Simulation summary

DFT-HSE06 predicts that ThAl4C4 (space group I4/m) has a calculated least direct gap of 0.83 eV and a calculated band gap with spin-orbit coupling of 0.35 eV.
HSE06+D3 predicts that Bi₂O₈Se₂ (space group C2/c) has a calculated least direct gap of 4.52 eV, a calculated band gap with spin-orbit coupling of 3.77 eV, a density of 6.62 g/cm³ and an energy above competing phases of 56 meV/atom.
DFT-HSE06 gives ordered Mg₁.₄Zn₀.₆NiO₃ (space group I4mm) a calculated least direct gap of 3.90 eV, a density of 5.36 g/cm³ and an energy above competing phases of 27 meV/atom.
DFT-HSE06 predicts that CaMgS₂ (space group Pmma) has a calculated least direct gap of 3.85 eV.
DFT-HSE06 gives As₄Cd (space group P2₁/c) a calculated least direct gap of 0.52 eV and a calculated band gap with spin-orbit coupling of 0.29 eV.
DFT-HSE06 predicts that K₂O₉Si₄ (space group R3m) has a calculated least direct gap of 5.68 eV.
DFT-HSE06 predicts that PtO (space group P42/mmc) has a calculated least direct gap of 1.03 eV.
DFT-HSE06 gives Cl₄In₂S (space group P1̄) a calculated least direct gap of 3.55 eV.
DFT-PBEsol gives RbPbCl3 (space group Pnma) a calculated least direct gap of 2.48 eV.
DFT-HSE06 predicts that Li₂N₄NbP (space group Pc) has a calculated least direct gap of 3.72 eV.
DFT-HSE06 predicts that As₂GeMg (space group I4̄2d) has a calculated least direct gap of 1.51 eV, a density of 4.15 g/cm³ and an energy above competing phases of 8 meV/atom.
r²SCAN+rVV10 gives AcCsO₂ (space group P6₃/mmc) a calculated least direct gap of 3.23 eV.
DFT-HSE06 gives Zn2Sn2As3N (space group C2) a calculated least direct gap of 0.28 eV, a calculated band gap with spin-orbit coupling of 0.25 eV, a density of 5.79 g/cm³ and an energy above competing phases of 109 meV/atom.
DFT-HSE06 predicts that Ba₂CuO₄Sc (space group P4/mmm) has a calculated least direct gap of 3.54 eV, a calculated band gap with spin-orbit coupling of 3.41 eV, a density of 5.46 g/cm³ and an energy above competing phases of -41 meV/atom.
DFT-HSE06 gives ZnHfTa2O8 (space group P2) a calculated least direct gap of 5.62 eV, a density of 8.73 g/cm³ and an energy above competing phases of -1 meV/atom.
DFT-HSE06 predicts that Li2SiTe3 (space group Cmc21) has a calculated least direct gap of 2.31 eV, a calculated band gap with spin-orbit coupling of 1.83 eV, a density of 3.95 g/cm³ and an energy above competing phases of 17 meV/atom.
DFT-HSE06 gives IO₅V (space group P2) a calculated least direct gap of 2.23 eV.
DFT-HSE06 predicts that Hf₂N₃Na (space group P3̄m1) has a calculated least direct gap of 3.72 eV and a calculated band gap with spin-orbit coupling of 2.89 eV.
DFT-HSE06 gives Be₂O₄Si (space group Cc) a calculated least direct gap of 6.81 eV, a density of 2.94 g/cm³ and an energy above competing phases of 67 meV/atom. Measurements on Be2O4Si (R-3) find a band gap of 8.5 eV (single crystal, 300 K, estimate from VUV reflection and luminescence excitation spectra). Measurements on Be2O4Si (phenacite, R-3) find a density of 2.96 g/cm³ (from X-ray cell).
DFT-HSE06 predicts that BiNa₁₂Nb₃O₁₆ (space group R3m) has a calculated least direct gap of 3.94 eV.
DFT-HSE06 predicts that O₁₁Ta₄Tl₂ (space group C2/c) has a calculated least direct gap of 3.33 eV and a density of 10.09 g/cm³.
DFT-HSE06 gives NbO₄Tl₃ (space group Pmn2₁) a calculated least direct gap of 3.67 eV and a density of 6.97 g/cm³.
r²SCAN+rVV10 predicts that LiSbSe2 (space group Fd-3m) has a calculated least direct gap of 1.51 eV.
r²SCAN+U predicts that Ga₂Mo₃O₁₂ (space group R3̄c) has a calculated least direct gap of 4.28 eV.
DFT-HSE06 gives Cu₂S₄TiZn (space group P4̄2m) a calculated least direct gap of 2.32 eV, a density of 3.98 g/cm³ and an energy above competing phases of 140 meV/atom.
DFT-r2SCAN predicts that CoNbO₄ (space group C2/m) has a calculated least direct gap of 1.16 eV.
DFT-HSE06 gives ordered Sr₀.₅Ca₁.₅NF (space group P2/c) a calculated least direct gap of 2.94 eV, a calculated band gap with spin-orbit coupling of 2.88 eV, a density of 3.41 g/cm³ and an energy above competing phases of 14 meV/atom.
DFT-HSE06 gives F₆TaTl (space group Ia3̄) a calculated least direct gap of 6.19 eV.
DFT-r2SCAN predicts that CdHf₂MnO₇ (space group Cmcm) has a calculated least direct gap of 2.36 eV and a calculated band gap with spin-orbit coupling of 2.15 eV.
HSE06+D3 gives AsB₃P₂ (space group Cmc2₁) a calculated least direct gap of 1.66 eV, a calculated band gap with spin-orbit coupling of 1.62 eV, a density of 3.95 g/cm³ and an energy above competing phases of 13 meV/atom.
r²SCAN+rVV10 gives CsLaTe₃Zn (space group Cmcm) a calculated least direct gap of 1.93 eV. In experiments on it, the band gap is 2.12 eV (orthorhombic, approximate).
DFT-HSE06 predicts that Ba3Sr9Bi4I4Br8 (space group C2/m) has a calculated least direct gap of 1.83 eV, a calculated band gap with spin-orbit coupling of 1.35 eV, a density of 4.47 g/cm³ and an energy above competing phases of 35 meV/atom.